Simulation summary

At the DFT-PBE level, Mo<sub>6</sub>Sb<sub>11</sub>Te<sub>3</sub> in No. 44 shows an average volume per atom of 22.6 Å³/atom. At the DFT-PBE level, Au<sub>7</sub>P<sub>10</sub>I in No. 162 shows a mass per unit volume of 7.86 g/cc, a formation energy ΔE<sub>cp</sub> relative to the most competing phases of -32 meV atom⁻¹ and a cohesive energy of the solid of 3.36 eV per atom. According to DFT-r2SCAN, Nb<sub>2</sub>Ca<sub>6</sub>S<sub>11</sub> in No. 147 has a mass per unit volume of 2.39 g/cc, a formation energy ΔE<sub>cp</sub> relative to the most competing phases of 132 meV atom⁻¹ and a cohesive energy of the solid of 4.85 eV per atom. According to DFT-r2SCAN, Ni<sub>9</sub>Mg<sub>2</sub>Y in No. 166 has a largest atomic magnetic moment of 0.45 μB, a magnetisation μ<sub>0M</sub> of 0.24 T, a Fermi-level spin polarization magnitude of 49 % and an energy by which FM order is favored over the best competing order of 14 meV per magnetic atom. At the DFT-r2SCAN level, Mn<sub>3</sub>MgSb<sub>2</sub> in No. 129 shows an average volume per atom of 19.9 Å³/atom. At the DFT-HSE06 level, K2PtH4 in P42/mnm shows a calculated smallest direct band-gap energy E<sub>g</sub>,dir of 4.45 eV. According to DFT-r2SCAN, Pd<sub>5</sub>Sr in No. 191 has an average volume per atom of 18.6 Å³/atom. Measurements on it find a volume of 18.66 Å³/atom (diffraction). According to DFT-r2SCAN, InV<sub>4</sub>GeC<sub>2</sub> in No. 187 has an average volume per atom of 12.5 Å³/atom. At the DFT-PBE level, AlIr<sub>2</sub>Li in No. 225 shows a formation enthalpy of -0.53 eV per atom. According to DFT-PBE, ThRb<sub>2</sub>O<sub>3</sub> in No. 12 has a mass per unit volume of 6.01 g/cc, a formation energy ΔE<sub>cp</sub> relative to the most competing phases of -130 meV atom⁻¹ and a cohesive energy of the solid of 5.38 eV per atom. In experiments on ThRb2O3 (rhombohedral), the density is 6.2 g/cm³ (experimental density). According to G0W0 from r2SCAN, matlockite (PbClF) in P4/nmm (start: r²SCAN) has a lowest direct E<sub>g</sub>^QP (G0W0 from r2SCAN) of 5.48 eV and an offset of the smallest direct gap above the band gap in G0W0 starting from r2SCAN of 0.05 eV. When PbClF (P4/nmm) is measured, the band gap is 5.2 eV (single crystal, reflection spectroscopy). At the r2SCAN with spin-orbit coupling, self-consistent level, FeBrF<sub>2</sub> in No. 71 shows a MAE per unit volume K in r2SCAN with self-consistent spin-orbit coupling of 1.24 MJ/m³ and a MCA energy per magnetic atom calculated self-consistently with r²SCAN of 0.587 meV.